Computed values

[GGA-PBEsol] rock-salt MgTe, (001)-plane biaxial strain: +0.5%: energy relative to the unstrained cell = 0.420 meV/atom, mean in-plane stress, positive in tension = 0.540 GPa
[LAK] monoclinic Ta₃WSi₂ (C2): calculated band gap = 0.00 eV
[SevenNet-0+D3(BJ) (machine-learned potential)] karrooite (MgTi₂O₅) (Cmcm): volume = 11.5 Å³/atom; vs expt.: volume 11.37 Å³/atom (diffraction)
[GGA-PBEsol] tetragonal CrVCN (P4/mmm) (remark: doubtful): net moment = 0.25 μB/atom
[DFT-LDA] CuAu-ordered InGaSb2 (P-4m2): lattice constant a = 4.411 Å, lattice constant c = 6.238 Å, density = 5.858 g/cm³, mean distance to the nearest neighbour = 2.672 Å, shortest distance from Ga to its first shell of neighbours = 2.643 Å, longest distance from Ga to its first shell of neighbours = 2.643 Å
[AM05] LiNbO2 (P63/mmc) (remark: doubtful): mean electron mass = 1.68 m_e
[WC] tetragonal Ni₂PCl (P4̄m2), (001)-plane biaxial strain: +3%: lowest optical phonon at the zone centre (negative if imaginary) = 105.8 cm⁻¹
[GGA-PBEsol] orthorhombic Ag₂NiGeO₄ (Pmm2): calculated band gap = 0.00 eV
[DFT-LDA] orthorhombic NbMo (Cmmm): density of states within about 0.2 eV of the Fermi level = 0.597 states/eV per atom, mean Fermi velocity = 8.088 10⁵ m/s, energy relative to the Cmm2 structure = -14.57 meV/atom
[GGA-PBE] Ba2ZrTiO6 (P4/mmm), -2.25% biaxial strain in the (001) plane, other dimensions held: mean electron mass = 0.60 m_e
[GGA-PBE] orthorhombic HgSO₄ (Pmn2₁), using the CdSO₄ cell parameters: calculated band gap = 2.01 eV; vs expt.: unstrained HgSO4 (Pmn21): band gap 4.13 eV (298 K, UV-Vis-NIR transmittance)
[GGA-PBEsol] trigonal ordered Ge₀.₂₅Si₀.₇₅O₂ (P3), (0001)-plane biaxial strain: -1.5%: hole mass (harmonic mean over directions) = 1.787 m_e
[GGA-PBE] trigonal Zn₆SeTe₅ (P3m1): hole mass (harmonic mean over directions) = 0.228 m_e
[GGA-PBEsol] MnSn (P213): density of states within about 0.2 eV of the Fermi level = 0.568 states/eV per atom, spin polarisation near the Fermi level = -29.60 %, largest spin moment on one atom = 2.397 μB
[GGA-PBE] rhombohedral ordered Sn₀.₈Ge₀.₂S₀.₆Te₀.₄ (R3m), (0001)-plane biaxial strain: +1%: energy relative to the unstrained cell = 1.216 meV/atom, mean in-plane stress, positive in tension = 0.715 GPa
[r2SCAN meta-GGA] monoclinic Co₂PtNiSi₄ (Pm) (remark: doubtful: it includes the strain energy of another functional's geometry): energy of formation = -0.53 eV/atom
[PBEsol+D3(BJ)] trigonal Bi₃Sb₃Se₄S₂ (P3m1): calculated band gap = 0.00 eV
[rigid-ion Morse (force field)] trigonal ordered Mg₀.₅Zn₀.₅O (P3m1), under uniaxial strain of +1.5% in the [0001] direction: volume = 11.9 Å³/atom
[GGA-PBEsol] orthorhombic NiCu₃ (Cmmm), (100)-plane biaxial strain: +1.2%: density of states within about 0.2 eV of the Fermi level = 0.496 states/eV per atom, mean Fermi velocity = 5.036 10⁵ m/s, energy relative to the unstrained cell = 2.612 meV/atom, mean in-plane stress, positive in tension = 3.522 GPa
[PBE+D3(BJ)] CdCl2 (R-3m), +1.5% uniaxial strain along [1-100]: lattice constant c = 17.38 Å, density = 4.037 g/cm³, mean distance to the nearest neighbour = 2.651 Å, shortest distance from Cd to its first shell of neighbours = 2.651 Å, longest distance from Cd to its first shell of neighbours = 2.674 Å, mean transverse strain = -0.492 %; vs expt.: unstrained CdCl2 (CdCl2 type, R-3m): c = 17.457 Å; unstrained CdCl2 (R-3m): density 4.047 g/cm³ (298 K, specific gravity)
[GGA-PBE] rhombohedral ordered Ga₀.₅Al₁.₅O₃ (R3), under uniaxial strain of -2% in the [0001] direction: lattice constant a = 4.892 Å, lattice constant c = 12.98 Å, density = 4.569 g/cm³, mean distance to the nearest neighbour = 1.882 Å, shortest distance from Al to its first shell of neighbours = 1.875 Å, longest distance from Al to its first shell of neighbours = 1.992 Å
[PBE+D3(BJ)] monoclinic ordered Hf₀.₅Zr₀.₅Se₂ (C2/m), under +4.5% shear between [010] and [001] (remark: without LO-TO splitting): top optical phonon = 238 cm-1
[GGA-PBEsol] tetragonal Fe₇Co₄Ni₃ (P4/mmm), under 8 GPa: net moment = 1.96 μB/atom
[PET-OMat-S (machine-learned potential)] trigonal LiCuB₂Si₂ (P3̄m1): energy of formation = 0.15 eV/atom